Zn$_{5}$Ga (P$\bar{6}$m2, hexagonal) (uniaxially strained by -1.5% along [1$\bar{1}$00]) was studied in PET-MAD-S 1.6 (machine-learned potential), where its atomic volume equals 15.1 Å^3/atom.
Within MACE-MPA-0 (machine-learned potential), FeO (Fm$\bar{3}$m, cubic) is found to have an atomic volume of 11.1 Å^3/atom. Measurements on FeO (Fm-3m) find a volume of 10.12 Å³/atom (298 K, diffraction).
Within PBE, AuCu2AsS4 (P-42m) is found to have an atomic volume of 20.2 Å^3/atom.
Within r2SCAN, ZrCo$_{2}$ (Fd$\bar{3}$m, cubic) (+1.5% (001) biaxial strain) is found to have an atomic volume of 13.5 Å^3/atom. Experimentally, unstrained ZrCo2 (Fd-3m) has a volume of 13.89 Å³/atom (diffraction).
Within PBEsol, α-TeO$_{2}$ is found to have an atomic volume of 14.4 Å^3/atom. When it is measured, the volume is 14.66 Å³/atom (diffraction).
NiGe2 (Cmce) (-1% biaxial strain in the (001) plane) was studied in PBEsol, where its atomic volume equals 14.5 Å^3/atom.
Within SevenNet-0 (machine-learned potential), Li2IrOsO6 (R-3) (-3% biaxial strain in the (0001) plane) is found to have an atomic volume of 9.9 Å^3/atom.
cubic perovskite TlMnF$_{3}$ was studied in PBE (remark: not the ground state), where its atomic volume equals 15.9 Å^3/atom.
beta-Si$_{3}$N$_{4}$ (uniaxially strained by +1.2% along [11$\bar{2}$0]) was studied in PET-OMat-S (machine-learned potential), where its atomic volume equals 10.7 Å^3/atom. Experimentally, unstrained Si3N4 (P63/m) has a volume of 10.39 Å³/atom (200 K, diffraction).
B2 AlRh was studied in PBEsol, where its atomic volume equals 13.1 Å^3/atom.
Within PBEsol, Ag$_{4}$In (P$\bar{6}$m2, hexagonal) (+2.4% (0001) biaxial strain) is found to have an atomic volume of 18.4 Å^3/atom.
Within SevenNet-l3i5 (machine-learned potential), TaVN$_{2}$ (Pmm2, orthorhombic) is found to have an atomic volume of 10.0 Å^3/atom.
Within MACE-MPA-0 (machine-learned potential), Sr2TiSnO6 (Amm2) is found to have an atomic volume of 13.2 Å^3/atom.
Al$_{3}$B$_{5}$N$_{8}$ (Pmm2, orthorhombic) (under 1.5 GPa pressure) was studied in rev-vdW-DF2, where its atomic volume equals 9.9 Å^3/atom.
Within LDA, Sc$_{2}$BiAlO$_{6}$ (R3, rhombohedral) is found to have an atomic volume of 11.5 Å^3/atom.
Within PET-MAD-S 1.6 (machine-learned potential), L12 AuCu$_{3}$ is found to have an atomic volume of 13.1 Å^3/atom. As measured, it has a volume of 13.08 Å³/atom (diffraction).